Calculated properties

DFT-PBEsol gives Cd3Hg3S5Se in P3m1, No. 156 a mean atomic volume of 25.6 Å^3/atom.

r²SCAN+rVV10 predicts that ordered MoTe0.5Se1.5 in C2/m, No. 12 has a mean atomic volume of 22.0 Å^3/atom.

PET-OMat-S (machine-learned potential) predicts that ordered AgIn0.5Ga0.5O2 in Pmma, No. 51 has a mean atomic volume of 13.9 Å^3/atom.

PET-OMat-S+D3(BJ) (machine-learned potential) predicts that MgBiSbF12 in P1 has a mean atomic volume of 14.2 Å^3/atom.

BEEF-vdW gives Ti3HfAl8 in P3m1 a mean atomic volume of 16.3 Å^3/atom.

DFT (r2SCAN) gives NaCrTiS4 in Cm (at 5 GPa) a mean atomic volume of 18.5 Å^3/atom.

PET-OMAD-S (machine-learned potential) gives Ag2CdSe4Si in I-42m, No. 121 a mean atomic volume of 25.0 Å^3/atom.

vdW-DF2 gives ordered Al0.5In0.25Ga0.25P0.25Sb0.75 in Amm2, No. 38 a mean atomic volume of 31.5 Å^3/atom.

SevenNet-0 (machine-learned potential) predicts that BeZn2Te3 in Cc has a mean atomic volume of 27.2 Å^3/atom.

DFT-PBEsol predicts that AgInO5Zn3 in P1, No. 1 has a mean atomic volume of 13.3 Å^3/atom.

DFT-PBEsol gives Sc2InN3 in I4/mmm (+1.5% biaxial strain in the (001) plane) a mean atomic volume of 11.9 Å^3/atom.

DFT-PBEsol gives MgMoN2 in P63/mmc (+1% uniaxial strain along [0001]) a mean atomic volume of 9.6 Å^3/atom. As measured, unstrained MgMoN2 (P63/mmc) has a volume of 9.68 Å³/atom (298 K, diffraction).

PET-OMat-S (machine-learned potential) predicts that Ga3Os in P42/mnm, No. 136 ((001) in-plane biaxial strain of +1.2%) has a mean atomic volume of 18.7 Å^3/atom.

DFT (r2SCAN) predicts that TiTa3V2N6 in R32 has a mean atomic volume of 9.8 Å^3/atom.

MS0 predicts that γ-BrCu has a mean atomic volume of 22.5 Å^3/atom. Experiment gives BrCu (F-43m) a volume of 23.09 Å³/atom (diffraction).

hybrid DFT (HSE06) predicts that Ge2HfNbTa2 in Cmcm, No. 63 has a mean atomic volume of 17.7 Å^3/atom.

DFT-PBEsol predicts that Cr4HfNb in F-43m, No. 216 ((110) in-plane biaxial strain of +1.5%) has a mean atomic volume of 14.1 Å^3/atom.

DFT (r2SCAN) predicts that Ag2GaZn in Cmmm, No. 65 has a mean atomic volume of 16.2 Å^3/atom.

optB88-vdW gives Au3Zn in P-6m2, No. 187 a mean atomic volume of 17.0 Å^3/atom. Measurements on Au3Zn (Cmce) find a volume of 16.26 Å³/atom (diffraction).

r²SCAN-L gives CaHfIr2Nb in I-4m2, No. 119 a mean atomic volume of 21.4 Å^3/atom.

optB88-vdW predicts that ordered Sn0.375Ge0.375Si0.25 in P3m1, No. 156 has a mean atomic volume of 27.6 Å^3/atom.

r²SCAN+D3(BJ)-ATM predicts that Ag3Al2GaLi3Sc3 in Imm2, No. 44 ((001) in-plane biaxial strain of -0.5%) has a mean atomic volume of 16.4 Å^3/atom.

DFT (LDA) gives Zr2WMo in P4mm a mean atomic volume of 17.9 Å^3/atom.

DFT (LDA) predicts that CdP2Pb in I-42d, No. 122 has a mean atomic volume of 25.7 Å^3/atom.

DFT-PBEsol gives AlCd2N4P in Pmn21, No. 31 a mean atomic volume of 12.0 Å^3/atom.

PET-OMAD-S (machine-learned potential) gives ZrCdZn2 in F-43m a mean atomic volume of 17.4 Å^3/atom.

DFT (r2SCAN) gives ordered Cs0.5Rb0.5BiF4 in C2, No. 5 a mean atomic volume of 19.1 Å^3/atom.

PET-OMat-S (machine-learned potential) gives AsGa3N2 in Imm2, No. 44 a mean atomic volume of 15.0 Å^3/atom.

DFT (LDA) predicts that Al4N3P in P-43m, No. 215 ((001) in-plane biaxial strain of +1.5%) has a mean atomic volume of 12.5 Å^3/atom.

DFT-PBEsol gives TaTi3CN in Imm2 a mean atomic volume of 13.0 Å^3/atom.

GAM gives AgGa2SrZn in I-4m2, No. 119 a mean atomic volume of 23.1 Å^3/atom.

HSE12s gives ordered Al0.5In0.5Sc in Pmmm, No. 47 a mean atomic volume of 21.0 Å^3/atom.